DFT results

## tetragonal LiVN2 (space group I-42d)
r2SCAN+rVV10 results
formation energy from the elements: -1.0 eV per atom

## LiTl2IrCl6 (space group P-3m1)
r2SCAN+rVV10 results
frequency of the lowest Γ-point optical mode: 34 cm⁻¹
highest phonon frequency at Γ with the non-analytical term correction: 382 cm⁻¹
mean polar phonon frequency: 43 cm⁻¹

## hexagonal Mn3Pd3Ge2As (space group P-62m)
r2SCAN results
D_calc: 8.34 g/cm3
E_compound − E_competing phases: 62 meV atom⁻¹
cohesive energy per atom: 4.01 eV per atom
total DOS at the Fermi energy: 0.43 per eV per atom

## hexagonal sodium hydride (space group P6_3/mmc), carriers: holes
PBEsol, with HSE06's band energies results
m*_DOS,h (HSE06 bands): 6.96 m₀

## Cs2Na2BaSb2 (space group R-3m), element: Ba
r2SCAN+rVV10 results
lowest phonon frequency among zone-center optical and cell-doubling modes (dispersion-corrected r2SCAN): 23 cm⁻¹

## Au2GeS3 (space group Cmc21)
r2SCAN results
V/N: 28 A^3/atom

## hexagonal CaAuSb (space group P6_3/mmc)
r2SCAN+rVV10 results
formation energy from the elements: -0.9 eV per atom

## Bi2AsS2 (space group C2/m)
optB86b-vdW results
V/N: 26 A^3/atom

## rhombohedral YNb4TcRu4 (space group R-3m)
r2SCAN results
V/N: 17 A^3/atom

## trigonal Cd3PCl3 (space group P-3m1)
r2SCAN+rVV10 results
V/N: 26 A^3/atom
measured: volume = 25.71 Å³/atom (diffraction)

## cubic NaIrS2 (space group Fd-3m), start: r²SCAN
GW (G0W0 from r2SCAN) results
calculated band gap: 2.2 eV

## NaYSe2 (space group R-3m)
HSE06 results
calculated band gap: 2.7 eV